Relaxed structures from a DFT study of Mn on B's site in BAs (F-43m)

They can include metastable forms and reference structures, such as a clean host or a free molecule. Learned potentials proposed many of the starting structures, and made any amorphous part.

A periodic cell (As27B26Mn, charge -1, net moment 5 μB), relaxed in DD-RSH-CAM with forces of up to 0.11 eV/Å left:
54
Lattice="-7.1767 0 7.1767 0 7.1767 7.1767 -7.1767 7.1767 0" pbc="T T T"
Mn -7.169 7.185 0.039
B -4.779 2.399 2.395
B -7.176 4.762 2.433
B -9.591 7.179 2.436
As -3.58 3.597 3.588
As -5.978 5.994 3.587
As -8.36 8.377 3.587
B -7.185 2.426 4.77
B -9.561 4.792 4.797
B -4.779 4.795 4.796
B -11.928 7.169 4.768
B -7.169 7.185 4.797
B -9.558 9.575 4.796
As -5.976 3.593 5.986
As -8.365 5.989 5.984
As -3.576 5.992 5.985
As -10.761 8.379 5.985
As -5.972 8.382 5.984
As -8.361 10.778 5.985
B -9.582 2.424 7.167
B -11.932 4.77 7.167
B -7.168 4.794 7.188
B -9.561 7.186 7.188
B -4.776 7.185 7.188
B -11.923 9.61 7.199
B -7.169 9.577 7.188
B -9.59 11.938 7.199
As -8.361 3.589 8.37
As -10.765 5.991 8.371
As -5.973 5.99 8.377
As -8.364 8.38 8.377
As -3.572 8.379 8.371
As -10.757 10.774 8.359
As -5.976 10.781 8.37
As -13.01 8.521 8.521
As -8.504 13.026 8.521
B -9.558 4.795 9.572
B -11.922 7.192 9.613
B -7.169 7.185 9.58
B -14.338 9.608 9.61
B -9.559 9.576 9.582
B -11.954 11.971 9.582
As -8.364 5.99 10.771
As -10.753 8.364 10.774
As -5.973 8.381 10.771
As -13.167 10.778 10.774
As -8.347 10.769 10.774
As -10.761 13.184 10.774
B -9.586 7.202 11.944
B -14.329 11.945 11.947
B -11.953 9.579 11.973
As -8.494 8.511 13.026
As -13.02 13.036 13.026
As -10.757 10.774 13.175

A periodic cell (As27B26Mn, charge +1, net moment 1 μB), relaxed in DD-RSH-CAM with forces of up to 0.13 eV/Å left:
54
Lattice="-7.1767 0 7.1767 0 7.1767 7.1767 -7.1767 7.1767 0" pbc="T T T"
Mn -7.164 7.235 0.124
B -2.412 0.082 2.408
B -4.774 2.449 2.39
B -7.144 4.809 2.41
As -3.574 3.646 3.576
As -5.969 6.044 3.582
As -8.353 8.427 3.581
B -4.759 0.069 4.767
B -2.374 2.449 4.775
B -7.156 2.458 4.771
B -9.554 4.843 4.783
B -4.774 4.844 4.775
B -7.162 7.235 4.781
As -5.973 3.656 5.967
As -8.357 6.04 5.971
As -3.586 6.044 5.966
As -10.739 8.425 5.965
As -5.967 8.431 5.97
As -8.351 10.812 5.966
B -4.741 2.478 7.131
B -2.412 4.808 7.13
B -9.583 2.481 7.17
B -11.924 4.822 7.172
B -7.162 4.847 7.174
B -9.55 7.234 7.174
B -4.774 7.236 7.174
B -7.162 9.623 7.174
As -8.362 3.654 8.356
As -10.74 6.033 8.358
As -5.969 6.042 8.364
As -8.355 8.428 8.364
As -3.584 8.439 8.355
As -10.753 10.82 8.372
As -5.962 10.816 8.355
As -12.963 8.606 8.533
As -8.546 13.03 8.53
B -7.179 2.486 9.588
B -9.55 4.844 9.568
B -4.775 4.849 9.568
B -11.905 7.215 9.593
B -7.162 7.235 9.568
B -9.546 9.623 9.569
As -8.355 6.04 10.758
As -10.734 8.429 10.777
As -5.969 8.43 10.757
As -13.15 10.835 10.771
As -8.349 10.812 10.773
As -10.762 13.223 10.771
B -7.167 4.834 11.947
B -9.56 7.224 11.949
B -11.947 9.63 11.962
As -8.468 8.543 13.066
As -13.036 13.109 13.06
As -10.753 10.828 13.157

A periodic cell (As27B26Mn, charge +1, atomic moments summing to 3 μB), relaxed in HSE06:
54
Lattice="-7.1767 0 7.1767 0 7.1767 7.1767 -7.1767 7.1767 0" pbc="T T T"
B -2.404 0.079 2.408
B -4.774 2.447 2.399
B -7.146 4.812 2.409
As -3.574 3.647 3.583
As -5.971 6.043 3.585
As -8.353 8.428 3.585
B -4.753 0.065 4.77
B -2.375 2.449 4.779
B -7.163 2.472 4.768
B -9.553 4.845 4.787
B -4.772 4.845 4.779
B -7.163 7.235 4.784
As -5.975 3.66 5.97
As -8.357 6.041 5.974
As -3.586 6.047 5.97
As -10.738 8.424 5.97
As -5.967 8.429 5.974
As -8.349 10.811 5.97
B -4.745 2.477 7.135
B -2.402 4.817 7.135
Mn -7.163 0.059 7.218
B -9.59 2.489 7.179
B -11.911 4.805 7.179
B -7.163 4.85 7.178
B -9.549 7.234 7.178
B -4.775 7.236 7.177
B -7.162 9.62 7.177
As -8.362 3.659 8.362
As -10.739 6.033 8.362
As -5.97 6.044 8.367
As -8.355 8.426 8.368
As -3.585 8.436 8.362
As -10.751 10.824 8.376
As -5.963 10.81 8.362
As -12.987 8.59 8.518
As -8.515 13.057 8.518
B -7.178 2.481 9.586
B -9.551 4.846 9.577
B -4.777 4.849 9.567
B -11.92 7.214 9.584
B -7.162 7.235 9.573
B -9.548 9.621 9.567
As -8.352 6.043 10.765
As -10.744 8.431 10.768
As -5.973 8.428 10.765
As -13.145 10.828 10.766
As -8.356 10.819 10.766
As -10.758 13.216 10.768
B -7.161 4.823 11.945
B -9.572 7.229 11.946
B -11.949 9.626 11.963
As -8.499 8.579 13.056
As -13.001 13.068 13.057
As -10.751 10.823 13.158

A periodic cell (As27B26Mn, atomic moments summing to 3.6 μB), relaxed in HSE06 with forces of up to 0.19 eV/Å left:
54
Lattice="-7.1767 0 7.1767 0 7.1767 7.1767 -7.1767 7.1767 0" pbc="T T T"
Mn -7.176 7.178 0.018
B -2.422 0.01 2.431
B -0.007 2.427 2.431
B -7.169 4.752 2.431
B -4.753 7.169 2.43
As -3.588 3.59 3.583
As -5.981 5.982 3.597
As -8.371 8.374 3.597
B -9.568 4.785 4.789
B -4.782 4.784 4.793
B -7.176 7.178 4.794
B -9.57 9.572 4.793
B -4.784 9.57 4.788
As -5.991 3.589 5.974
As -8.373 5.981 5.981
As -3.586 5.992 5.974
As -10.766 8.364 5.974
As -5.979 8.374 5.981
As -8.361 10.766 5.974
B -4.78 2.399 7.158
B -7.178 4.785 7.181
B -2.395 4.78 7.158
B -9.571 7.175 7.181
B -4.781 7.181 7.181
B -7.174 9.57 7.181
As -8.374 3.586 8.364
As -10.771 5.979 8.363
As -5.982 5.986 8.364
As -8.37 8.37 8.364
As -3.581 8.377 8.364
As -10.764 10.766 8.374
As -5.978 10.769 8.364
As -13.034 8.5 8.547
As -8.495 13.032 8.548
B -9.567 4.788 9.567
B -4.79 4.792 9.567
B -7.176 7.178 9.568
B -9.562 9.563 9.567
B -4.785 9.568 9.567
As -8.37 5.983 10.76
As -10.758 8.369 10.768
As -5.983 8.372 10.759
As -13.161 10.772 10.767
As -8.367 10.76 10.767
As -10.771 13.162 10.768
B -9.593 7.185 11.928
B -4.759 7.17 11.928
B -7.186 9.597 11.928
B -14.343 11.936 11.928
As -8.5 8.507 13.023
As -13.029 13.025 13.023
As -10.765 10.766 13.163
B -9.593 9.598 14.337
B -11.936 11.934 14.337

A periodic cell (As27B26Mn, charge -1, atomic moments summing to 4.3 μB), relaxed in HSE06 with forces of up to 0.14 eV/Å left:
54
Lattice="-7.1767 0 7.1767 0 7.1767 7.1767 -7.1767 7.1767 0" pbc="T T T"
Mn -7.166 7.187 0.056
B -4.78 2.398 2.394
B -7.179 4.762 2.433
B -9.592 7.175 2.435
As -3.58 3.597 3.586
As -5.978 5.993 3.586
As -8.361 8.376 3.585
B -7.184 2.424 4.771
B -9.564 4.789 4.795
B -4.78 4.797 4.793
B -11.93 7.17 4.77
B -7.169 7.185 4.796
B -9.556 9.575 4.793
As -5.974 3.594 5.984
As -8.368 5.987 5.983
As -3.576 5.991 5.984
As -10.761 8.381 5.983
As -5.971 8.383 5.983
As -8.362 10.778 5.985
B -9.581 2.421 7.166
B -11.934 4.771 7.166
B -7.167 4.795 7.186
B -9.561 7.187 7.186
B -4.777 7.184 7.186
B -11.92 9.613 7.194
B -7.17 9.576 7.186
B -9.592 11.936 7.195
As -8.36 3.59 8.369
As -10.765 5.993 8.37
As -5.971 5.987 8.379
As -8.367 8.383 8.379
As -3.573 8.377 8.371
As -10.756 10.774 8.363
As -5.978 10.78 8.37
As -13.007 8.524 8.516
As -8.503 13.026 8.514
B -9.557 4.797 9.569
B -11.921 7.194 9.611
B -7.168 7.186 9.578
B -14.336 9.609 9.609
B -9.562 9.578 9.585
B -11.953 11.969 9.585
As -8.364 5.99 10.771
As -10.751 8.366 10.776
As -5.974 8.38 10.772
As -13.165 10.779 10.775
As -8.35 10.767 10.775
As -10.763 13.18 10.776
B -9.583 7.2 11.946
B -14.33 11.947 11.948
B -11.95 9.581 11.971
As -8.481 8.498 13.036
As -13.033 13.049 13.037
As -10.758 10.773 13.175

A periodic cell (As27B26Mn, charge +4), relaxed in HSE06:
54
Lattice="-7.1767 0 7.1767 0 7.1767 7.1767 -7.1767 7.1767 0" pbc="T T T"
B -2.386 2.394 0.021
B -4.803 4.778 0.038
B -2.408 0.013 2.402
B -4.749 2.407 2.371
B -0.035 2.398 2.399
B -7.163 4.744 2.421
B -2.4 4.783 2.398
B -4.789 7.143 2.396
As -3.583 3.591 3.584
As -6.002 5.969 3.602
As -8.374 8.354 3.595
B -4.822 0.041 4.791
B -7.114 2.392 4.755
B -2.394 2.393 4.756
B -9.589 4.772 4.833
B -4.759 4.797 4.757
B -0.07 4.773 4.812
B -2.388 7.14 4.799
B -7.186 7.168 4.792
B -4.803 9.564 4.807
Mn -6.042 1.14 5.974
As -5.961 3.682 6.001
As -8.382 5.976 5.991
As -3.608 5.975 5.998
As -10.682 8.388 6.005
As -6 8.354 5.995
As -8.397 10.724 5.995
B -2.421 4.751 7.149
B -4.776 2.4 7.157
B -7.206 4.79 7.204
B -9.577 7.143 7.203
B -4.794 7.173 7.18
B -7.191 9.549 7.187
As -8.384 3.591 8.385
As -10.774 5.966 8.385
As -5.989 5.976 8.378
As -8.387 8.359 8.379
As -3.592 8.353 8.365
As -5.998 10.739 8.382
As -8.443 13.042 8.449
As -13.139 8.4 8.46
As -10.774 10.763 8.461
B -4.836 4.779 9.599
B -7.21 7.145 9.56
B -9.581 9.522 9.593
As -5.983 8.379 10.65
As -8.384 5.972 10.772
As -10.794 8.368 10.796
As -8.442 10.746 10.802
As -13.172 10.755 10.803
As -10.777 13.097 10.792
As -8.442 8.352 13.18
As -10.794 10.747 13.178
As -13.247 13.071 13.241

A periodic cell (As27B26Mn, charge +2, atomic moments summing to 2.4 μB), relaxed in HSE06 with forces of up to 0.11 eV/Å left:
54
Lattice="-7.1767 0 7.1767 0 7.1767 7.1767 -7.1767 7.1767 0" pbc="T T T"
B -2.42 2.4 0.029
B -4.778 4.755 0.03
B -2.399 0.005 2.397
B -4.783 2.395 2.392
B -0.039 2.406 2.433
B -7.178 4.778 2.399
B -2.402 4.776 2.412
B -4.773 7.136 2.432
As -3.599 3.58 3.593
As -5.999 5.968 3.603
As -8.386 8.358 3.603
B -2.395 2.395 4.782
B -4.785 4.783 4.783
B -0.041 4.757 4.788
B -2.42 7.139 4.788
B -7.187 7.169 4.803
B -4.795 9.561 4.806
As -6.003 3.65 5.992
As -8.384 5.972 5.986
As -3.606 5.967 5.991
As -10.707 8.354 5.991
As -5.991 8.364 5.989
As -8.389 10.749 5.992
Mn -6.172 1.004 6.219
B -7.208 4.787 7.209
B -2.398 4.781 7.173
B -9.57 7.146 7.209
B -4.795 7.171 7.184
B -11.941 9.59 7.19
B -7.187 9.558 7.186
As -8.391 3.582 8.385
As -10.773 5.962 8.385
As -5.988 5.976 8.373
As -8.382 8.366 8.374
As -3.603 8.361 8.377
As -10.758 10.775 8.402
As -5.996 10.751 8.377
As -8.405 13.123 8.415
As -13.124 8.406 8.532
B -4.807 4.78 9.58
B -7.205 7.15 9.564
B -9.576 9.55 9.578
As -5.999 8.358 10.701
As -8.384 5.972 10.774
As -10.773 8.371 10.778
As -13.164 10.76 10.78
As -8.395 10.776 10.752
As -10.756 13.136 10.753
B -7.21 9.582 11.933
B -11.952 14.328 11.934
B -9.582 11.949 11.983
As -8.509 8.422 13.109
As -13.113 13.019 13.115
As -10.775 10.756 13.171

A periodic cell (As27B26Mn, charge -2, atomic moments summing to 3.9 μB), relaxed in HSE06 with forces of up to 0.21 eV/Å left:
54
Lattice="-7.1767 0 7.1767 0 7.1767 7.1767 -7.1767 7.1767 0" pbc="T T T"
B -7.188 4.763 2.425
As -3.588 3.589 3.582
As -5.984 5.986 3.578
As -8.368 8.369 3.578
B -7.192 2.429 4.764
B -9.569 4.784 4.788
B -4.785 4.791 4.795
B -7.176 7.178 4.791
B -9.567 9.565 4.795
B -4.782 9.572 4.788
As -5.981 3.583 5.982
As -8.37 5.982 5.979
As -3.579 5.983 5.98
As -10.773 8.372 5.98
As -5.981 8.373 5.979
As -8.371 10.773 5.981
B -7.176 4.783 7.185
B -9.572 7.177 7.184
B -4.78 7.178 7.184
B -11.931 9.599 7.206
B -7.177 9.572 7.184
B -9.597 11.933 7.206
As -8.368 3.579 8.365
As -10.774 5.985 8.366
As -5.981 5.983 8.371
As -8.371 8.373 8.371
As -3.578 8.371 8.367
As -10.764 10.766 8.362
As -5.985 10.777 8.365
As -13.05 8.479 8.501
As -8.478 13.054 8.5
B -9.565 4.788 9.568
B -11.933 7.192 9.606
B -7.176 7.178 9.58
B -14.34 9.593 9.602
B -9.567 9.569 9.578
B -4.788 9.567 9.568
B -11.961 11.963 9.578
B -9.596 14.34 9.606
As -8.369 5.982 10.77
As -10.76 8.363 10.761
As -5.983 8.373 10.77
As -13.169 10.767 10.759
As -8.359 10.766 10.758
As -10.768 13.169 10.761
B -9.6 7.196 11.939
B -14.336 11.927 11.94
B -11.929 14.336 11.939
As -8.505 8.516 13.011
As -13.023 13.017 13.011
As -10.764 10.766 13.159
Mn -7.175 7.178 14.323
B -9.595 9.596 14.336
B -11.934 11.936 14.336

A periodic cell (As27B26Mn, charge +3, atomic moments summing to 3.1 μB), relaxed in HSE06:
54
Lattice="-7.1767 0 7.1767 0 7.1767 7.1767 -7.1767 7.1767 0" pbc="T T T"
B -2.424 2.409 0.034
B -4.771 4.752 0.035
B -2.388 0.026 2.381
B -4.78 2.397 2.391
B -0.039 2.413 2.43
B -7.158 4.784 2.387
B -2.406 4.772 2.409
B -4.769 7.136 2.43
As -3.6 3.58 3.595
As -5.995 5.972 3.61
As -8.382 8.363 3.611
B -2.401 2.394 4.78
B -9.578 4.776 4.807
B -4.784 4.779 4.782
B -0.04 4.755 4.777
B -2.422 7.14 4.776
B -7.187 7.169 4.798
B -4.795 9.562 4.799
As -6.002 3.645 5.998
As -8.38 5.977 5.99
As -3.615 5.978 5.984
As -10.713 8.354 5.998
As -5.99 8.364 5.985
As -8.379 10.738 5.984
Mn -6.218 0.961 6.235
B -2.38 4.798 7.13
B -7.207 4.788 7.206
B -9.57 7.147 7.206
B -4.801 7.171 7.182
B -11.931 9.601 7.188
B -7.185 9.552 7.183
As -8.387 3.587 8.386
As -10.769 5.966 8.386
As -5.991 5.979 8.374
As -8.377 8.363 8.374
As -3.61 8.364 8.371
As -5.993 10.744 8.373
As -10.752 10.779 8.425
As -8.456 13.07 8.463
As -13.099 8.433 8.562
B -4.809 4.787 9.575
B -7.204 7.151 9.565
B -9.568 9.546 9.575
As -5.995 8.364 10.701
As -8.384 5.97 10.768
As -10.772 8.372 10.78
As -13.162 10.761 10.782
As -8.405 10.771 10.762
As -10.761 13.124 10.763
B -4.773 7.164 11.932
B -7.197 9.584 11.934
As -8.541 8.437 13.101
As -13.1 12.986 13.107
As -10.777 10.755 13.169

A periodic cell (As27B26Mn), relaxed in HSE06:
54
Lattice="-7.1767 0 7.1767 0 7.1767 7.1767 -7.1767 7.1767 0" pbc="T T T"
Mn -7.166 7.188 0.069
B -2.409 0.019 2.424
B -4.779 2.399 2.399
B -7.162 4.767 2.424
B -4.75 7.175 2.425
As -3.581 3.596 3.59
As -5.975 5.99 3.593
As -8.363 8.38 3.593
B -7.173 2.415 4.777
B -9.562 4.792 4.793
B -4.779 4.795 4.794
B -11.939 7.186 4.777
B -7.169 7.185 4.795
B -9.558 9.576 4.794
As -5.978 3.598 5.981
As -8.367 5.987 5.983
As -3.582 5.993 5.981
As -10.755 8.377 5.981
As -5.972 8.381 5.983
As -8.359 10.772 5.981
B -9.584 2.424 7.172
B -4.757 2.421 7.168
B -11.931 4.77 7.172
B -7.169 4.794 7.186
B -2.402 4.775 7.169
B -9.561 7.185 7.186
B -4.777 7.185 7.186
B -7.169 9.576 7.186
As -8.367 3.596 8.371
As -10.757 5.985 8.371
As -5.974 5.989 8.376
As -8.365 8.38 8.376
As -3.581 8.384 8.37
As -10.757 10.774 8.373
As -5.971 10.773 8.37
As -13.048 8.482 8.481
As -8.462 13.069 8.479
B -7.174 2.428 9.602
B -9.559 4.794 9.576
B -7.169 7.185 9.579
B -9.559 9.575 9.579
B -11.955 11.972 9.579
As -8.364 5.989 10.769
As -10.75 8.375 10.775
As -5.975 8.381 10.768
As -13.155 10.78 10.774
As -8.359 10.768 10.773
As -10.763 13.171 10.774
B -9.573 7.186 11.956
B -11.953 9.578 11.97
B -14.34 11.957 11.955
As -8.438 8.457 13.093
As -13.074 13.092 13.093
As -10.757 10.773 13.164

A periodic cell (As27B26Mn, charge -1, atomic moments summing to 0.8 μB), relaxed in HSE06 with forces of up to 0.17 eV/Å left:
54
Lattice="-7.1767 0 7.1767 0 7.1767 7.1767 -7.1767 7.1767 0" pbc="T T T"
B -4.784 2.394 2.414
B -7.176 4.783 2.416
B -9.57 7.179 2.417
As -3.58 3.597 3.601
As -5.975 5.991 3.589
As -8.362 8.379 3.589
B -7.192 2.436 4.78
B -9.561 4.793 4.795
B -4.782 4.8 4.803
B -11.924 7.164 4.782
B -7.168 7.186 4.797
B -9.555 9.571 4.803
As -5.979 3.596 5.989
As -8.365 5.989 5.987
As -3.578 5.995 5.989
As -10.759 8.375 5.989
As -5.972 8.381 5.988
As -8.359 10.774 5.989
B -9.609 2.451 7.187
B -11.905 4.742 7.187
B -7.17 4.795 7.194
B -9.561 7.183 7.195
B -4.777 7.187 7.195
B -11.949 9.583 7.191
B -7.168 9.575 7.195
B -9.565 11.964 7.191
As -8.366 3.595 8.381
As -10.76 5.986 8.381
As -5.974 5.99 8.386
As -13.108 8.423 8.441
As -8.365 8.379 8.386
As -3.578 8.384 8.382
As -10.757 10.773 8.365
As -5.971 10.774 8.381
As -8.406 13.124 8.44
B -9.553 4.801 9.59
B -11.943 7.192 9.594
B -7.168 7.185 9.594
B -14.337 9.589 9.593
B -9.564 9.581 9.581
B -11.95 11.967 9.581
As -8.358 5.993 10.794
As -10.761 8.373 10.765
As -5.979 8.377 10.793
As -13.156 10.767 10.762
As -8.359 10.781 10.762
As -10.752 13.173 10.764
B -9.589 7.207 11.959
B -11.953 9.577 11.971
B -14.321 11.935 11.957
As -8.509 8.536 13.091
As -13.003 13.012 13.091
As -10.757 10.773 13.167
Mn -7.168 7.186 14.237

A periodic cell (As27B26Mn, charge -1, atomic moments summing to 2.7 μB), relaxed in HSE06 with forces of up to 0.15 eV/Å left:
54
Lattice="-7.1767 0 7.1767 0 7.1767 7.1767 -7.1767 7.1767 0" pbc="T T T"
B -4.779 2.397 2.401
B -7.163 4.778 2.435
B -9.575 7.182 2.435
B -4.761 7.189 2.436
B -7.174 9.594 2.436
As -3.581 3.596 3.599
As -5.969 5.989 3.607
As -8.369 8.381 3.607
B -7.181 2.438 4.758
B -9.561 4.792 4.796
B -4.775 4.791 4.815
B -11.921 7.166 4.763
B -7.169 7.185 4.807
B -9.562 9.579 4.815
As -5.979 3.585 5.994
As -8.368 5.987 5.993
As -3.569 5.996 5.991
As -10.768 8.374 5.991
As -5.971 8.383 5.991
As -8.359 10.786 5.993
B -9.591 2.429 7.165
B -11.924 4.763 7.165
B -7.171 4.789 7.194
B -9.567 7.183 7.194
B -4.771 7.187 7.193
B -11.961 9.568 7.207
B -7.167 9.582 7.193
B -9.552 11.98 7.207
As -8.369 3.584 8.374
As -10.771 5.987 8.377
As -5.973 5.99 8.377
As -8.365 8.38 8.377
As -3.568 8.382 8.377
As -10.757 10.774 8.37
As -5.97 10.785 8.374
As -13.112 8.426 8.511
As -8.399 13.124 8.509
B -9.559 4.795 9.577
B -7.169 7.185 9.581
B -9.56 9.578 9.579
B -11.953 11.97 9.579
As -8.365 5.992 10.775
As -10.758 8.375 10.765
As -5.973 8.377 10.775
As -13.158 10.769 10.762
As -8.356 10.779 10.761
As -10.754 13.172 10.764
B -9.592 7.205 11.94
B -14.332 11.933 11.935
B -11.953 9.579 11.972
As -8.497 8.532 13.025
As -13.016 13.016 13.025
As -10.757 10.773 13.171
Mn -7.167 7.187 14.274

A periodic cell (As27B26Mn, charge +1, atomic moments summing to 1.2 μB), relaxed in HSE06:
54
Lattice="-7.1767 0 7.1767 0 7.1767 7.1767 -7.1767 7.1767 0" pbc="T T T"
Mn -7.163 7.236 0.133
B -2.413 0.076 2.421
B -4.77 2.454 2.384
B -7.151 4.809 2.421
As -3.574 3.647 3.575
As -5.971 6.042 3.588
As -8.354 8.428 3.588
B -4.763 0.078 4.764
B -7.149 2.457 4.765
B -2.376 2.451 4.777
B -9.555 4.842 4.79
B -4.772 4.842 4.777
B -7.162 7.235 4.787
As -5.972 3.655 5.967
As -8.358 6.04 5.976
As -3.584 6.043 5.966
As -10.74 8.427 5.966
As -5.966 8.431 5.976
As -8.351 10.815 5.966
B -4.743 2.478 7.133
B -2.405 4.815 7.133
B -9.566 2.462 7.173
B -11.936 4.832 7.174
B -7.161 4.845 7.175
B -9.553 7.235 7.174
B -4.771 7.235 7.174
B -7.163 9.626 7.175
As -8.356 3.649 8.36
As -10.746 6.038 8.36
As -5.968 6.042 8.362
As -8.357 8.429 8.362
As -3.578 8.433 8.36
As -10.751 10.823 8.377
As -5.968 10.822 8.36
As -12.992 8.58 8.5
As -8.51 13.067 8.499
B -7.174 2.484 9.597
B -9.554 4.84 9.56
B -4.777 4.85 9.569
B -11.912 7.218 9.598
B -7.162 7.235 9.562
B -9.548 9.62 9.569
As -8.358 6.036 10.745
As -5.965 8.434 10.745
As -10.737 8.432 10.776
As -13.143 10.837 10.774
As -8.359 10.81 10.774
As -10.764 13.214 10.775
B -7.175 4.837 11.942
B -9.561 7.216 11.941
B -11.946 9.629 11.967
As -8.425 8.496 13.063
As -13.077 13.152 13.063
As -10.751 10.824 13.159

A periodic cell (As27B26Mn, charge +1, atomic moments summing to 3.2 μB), relaxed in DD-RSH-CAM with forces of up to 0.12 eV/Å left:
54
Lattice="-7.1767 0 7.1767 0 7.1767 7.1767 -7.1767 7.1767 0" pbc="T T T"
B -2.407 0.082 2.413
B -4.773 2.448 2.397
B -7.144 4.81 2.414
As -3.574 3.647 3.582
As -5.97 6.043 3.588
As -8.354 8.429 3.587
B -4.751 0.067 4.765
B -7.161 2.474 4.764
B -2.376 2.45 4.781
B -9.553 4.844 4.787
B -4.771 4.845 4.781
B -7.163 7.236 4.785
As -5.974 3.659 5.971
As -8.358 6.041 5.974
As -3.584 6.047 5.971
As -10.741 8.425 5.971
As -5.967 8.431 5.973
As -8.35 10.813 5.971
B -4.745 2.478 7.14
B -2.405 4.815 7.139
Mn -7.164 0.05 7.214
B -9.586 2.485 7.177
B -11.913 4.808 7.177
B -7.162 4.85 7.177
B -9.55 7.235 7.177
B -4.774 7.237 7.177
B -7.162 9.621 7.177
As -8.36 3.659 8.361
As -10.74 6.034 8.361
As -5.969 6.044 8.367
As -8.356 8.428 8.367
As -3.583 8.436 8.361
As -10.752 10.823 8.372
As -5.964 10.812 8.361
As -12.968 8.608 8.544
As -8.539 13.033 8.549
B -7.18 2.483 9.589
B -9.551 4.846 9.574
B -4.776 4.849 9.568
B -11.918 7.213 9.588
B -7.162 7.236 9.571
B -9.549 9.623 9.568
As -8.353 6.043 10.761
As -10.743 8.427 10.769
As -5.972 8.429 10.761
As -13.15 10.829 10.766
As -8.351 10.818 10.767
As -10.758 13.22 10.769
B -7.163 4.821 11.94
B -9.573 7.229 11.942
B -11.948 9.627 11.963
As -8.512 8.593 13.03
As -12.985 13.052 13.027
As -10.75 10.823 13.163

A periodic cell (As27B26Mn, atomic moments summing to 3.8 μB), relaxed in DD-RSH-CAM:
54
Lattice="-7.1767 0 7.1767 0 7.1767 7.1767 -7.1767 7.1767 0" pbc="T T T"
Mn -7.176 7.178 0.013
B -2.422 0.009 2.428
B -0.006 2.426 2.428
B -7.17 4.753 2.428
B -4.753 7.17 2.428
As -3.588 3.589 3.583
As -5.981 5.983 3.593
As -8.371 8.373 3.594
B -9.57 4.783 4.787
B -4.784 4.785 4.791
B -7.176 7.178 4.793
B -9.568 9.571 4.791
As -5.99 3.589 5.974
As -8.374 5.98 5.978
As -3.587 5.991 5.974
As -10.765 8.364 5.974
As -5.978 8.375 5.978
As -8.362 10.766 5.974
B -4.775 2.405 7.156
B -7.176 4.787 7.18
B -2.401 4.774 7.156
B -9.568 7.177 7.181
B -4.784 7.179 7.181
B -7.176 9.568 7.18
As -8.373 3.587 8.362
As -10.768 5.98 8.362
As -5.981 5.983 8.369
As -8.371 8.372 8.369
As -3.584 8.376 8.362
As -10.764 10.766 8.371
As -5.979 10.768 8.362
As -13.014 8.519 8.554
As -8.515 13.013 8.554
B -9.566 4.788 9.567
B -4.788 4.79 9.573
B -7.176 7.178 9.57
B -9.564 9.566 9.573
B -4.786 9.568 9.567
As -8.37 5.983 10.762
As -10.758 8.36 10.769
As -5.982 8.373 10.762
As -13.171 10.771 10.768
As -8.358 10.761 10.768
As -10.77 13.172 10.769
B -9.594 7.188 11.93
B -7.188 9.596 11.93
B -14.34 11.936 11.93
B -11.935 14.345 11.93
B -11.958 9.572 11.964
As -8.51 8.516 13.016
As -13.019 13.016 13.016
As -10.764 10.766 13.17
B -9.593 9.598 14.337
B -11.935 11.934 14.337

A periodic cell (As27B26Mn, charge -1, atomic moments summing to 4.5 μB), relaxed in DD-RSH-CAM:
54
Lattice="-7.1767 0 7.1767 0 7.1767 7.1767 -7.1767 7.1767 0" pbc="T T T"
Mn -7.167 7.187 0.037
B -4.781 2.397 2.396
B -7.179 4.763 2.433
B -9.591 7.175 2.436
As -3.581 3.596 3.588
As -5.976 5.992 3.586
As -8.361 8.378 3.586
B -7.186 2.427 4.77
B -9.562 4.791 4.796
B -4.78 4.797 4.796
B -11.927 7.167 4.768
B -7.169 7.185 4.796
B -9.557 9.574 4.796
As -5.975 3.592 5.984
As -8.366 5.988 5.985
As -3.574 5.99 5.984
As -10.763 8.38 5.984
As -5.972 8.381 5.985
As -8.363 10.779 5.985
B -9.583 2.425 7.167
B -11.931 4.769 7.167
B -7.167 4.793 7.188
B -9.563 7.186 7.188
B -4.775 7.184 7.187
B -11.92 9.613 7.198
B -7.17 9.578 7.187
B -9.592 11.936 7.198
As -8.361 3.589 8.372
As -10.766 5.992 8.372
As -5.972 5.989 8.378
As -8.366 8.381 8.378
As -3.572 8.378 8.372
As -10.756 10.774 8.356
As -5.977 10.78 8.371
As -13.003 8.529 8.522
As -8.509 13.021 8.521
B -9.557 4.796 9.572
B -11.922 7.195 9.613
B -7.169 7.185 9.58
B -14.335 9.608 9.61
B -9.561 9.578 9.584
B -11.952 11.969 9.584
As -8.364 5.99 10.774
As -10.753 8.362 10.774
As -5.974 8.38 10.774
As -13.168 10.778 10.774
As -8.346 10.769 10.773
As -10.761 13.185 10.774
B -9.586 7.204 11.945
B -14.327 11.944 11.947
B -11.952 9.58 11.973
As -8.496 8.514 13.024
As -13.018 13.034 13.024
As -10.757 10.773 13.176

A periodic cell (As27B26Mn, charge +4), relaxed in DD-RSH-CAM with forces of up to 0.17 eV/Å left:
54
Lattice="-7.1767 0 7.1767 0 7.1767 7.1767 -7.1767 7.1767 0" pbc="T T T"
B -2.392 2.397 0.008
B -2.394 0.013 2.385
B -4.767 2.388 2.381
B -0.028 2.406 2.405
B -2.405 4.78 2.385
B -4.787 7.149 2.398
As -3.587 3.586 3.591
As -6.003 5.966 3.602
As -8.371 8.362 3.593
B -7.147 2.403 4.757
B -2.407 2.376 4.758
B -9.582 4.775 4.82
B -4.767 4.796 4.756
B -0.077 4.755 4.805
B -7.182 7.173 4.782
B -2.392 7.15 4.793
B -4.797 9.572 4.796
Mn -6.055 1.141 6.019
As -5.971 3.674 6.002
As -8.384 5.976 5.998
As -3.61 5.973 5.995
As -10.698 8.373 6.004
As -5.999 8.355 6.001
As -8.404 10.718 5.989
B -2.408 4.762 7.143
B -4.76 2.42 7.175
B -7.197 4.797 7.197
B -9.578 7.147 7.196
B -4.788 7.177 7.17
B -7.194 9.549 7.177
B -4.807 11.935 7.202
As -8.381 3.587 8.387
As -10.784 5.965 8.386
As -5.99 5.978 8.392
As -8.39 8.356 8.392
As -3.592 8.36 8.378
As -5.995 10.733 8.396
As -8.413 13.061 8.41
As -13.126 8.42 8.48
As -10.763 10.776 8.453
B -4.823 4.784 9.597
B -7.21 7.147 9.561
B -9.575 9.536 9.592
B -7.164 11.927 9.583
As -5.992 8.37 10.686
As -8.39 5.968 10.781
As -10.792 8.365 10.795
As -13.17 10.766 10.806
As -8.424 10.751 10.798
As -10.764 13.113 10.782
B -4.831 7.167 11.977
As -8.458 8.354 13.18
As -10.789 10.747 13.185
As -13.245 13.034 13.231
